First-principles data

isotropic Eliashberg theory in r2SCAN run on Ni3H2Se (I4/mmm) finished: superconducting temperature by isotropic Eliashberg theory in r2SCAN = 0.5 K
isotropic Eliashberg theory in r2SCAN run on Sc3S4 (#65) finished: superconducting temperature by isotropic Eliashberg theory in r2SCAN = 0.0 K
isotropic Eliashberg theory in r2SCAN run on Sc2Os3Al (#194) finished: superconducting temperature by isotropic Eliashberg theory in r2SCAN = 7.8 K
isotropic Eliashberg theory in r2SCAN run on ScNiIn (#189) finished: superconducting temperature by isotropic Eliashberg theory in r2SCAN = 2.9 K
isotropic Eliashberg theory in r2SCAN run on B4CN2 (#74) finished: superconducting temperature by isotropic Eliashberg theory in r2SCAN = 0.0 K
isotropic Eliashberg theory in r2SCAN run on Pd3BiTe (#146) finished: superconducting temperature by isotropic Eliashberg theory in r2SCAN = 0.6 K
isotropic Eliashberg theory in r2SCAN run on Mo5Ge2As2 (C2/m) finished: superconducting temperature by isotropic Eliashberg theory in r2SCAN = 0.0 K
isotropic Eliashberg theory in r2SCAN run on Mo3C2 (#12) finished: superconducting temperature by isotropic Eliashberg theory in r2SCAN = 20.7 K; vs measured: Mo3C2 (hexagonal, P63/mmc): superconducting temperature = 8 K
isotropic Eliashberg theory in r2SCAN run on Ti5NbC6 (#12) finished: superconducting temperature by isotropic Eliashberg theory in r2SCAN = 0.1 K
isotropic Eliashberg theory in r2SCAN run on ZrTaB4 (#191) finished: superconducting temperature by isotropic Eliashberg theory in r2SCAN = 0.5 K
isotropic Eliashberg theory in r2SCAN run on ScPt2Ge (Cmcm) finished: superconducting temperature by isotropic Eliashberg theory in r2SCAN = 0.1 K
isotropic Eliashberg theory in r2SCAN run on MnP-type WP (#62) finished: superconducting temperature by isotropic Eliashberg theory in r2SCAN = 1.2 K; vs measured: superconducting temperature = 0.84 K (by electrical resistivity, on a single crystal)
isotropic Eliashberg theory in r2SCAN run on NbW2C3 (#187) finished: superconducting temperature by isotropic Eliashberg theory in r2SCAN = 2.6 K
isotropic Eliashberg theory in r2SCAN run on Sm3Bi7 (Immm) finished: superconducting temperature by isotropic Eliashberg theory in r2SCAN = 2.6 K
isotropic Eliashberg theory in r2SCAN run on Zr3Ti2Ir3 (P63/mcm) finished: superconducting temperature by isotropic Eliashberg theory in r2SCAN = 2.9 K
isotropic Eliashberg theory in r2SCAN run on TiAlB4 (#191) finished: superconducting temperature by isotropic Eliashberg theory in r2SCAN = 0.0 K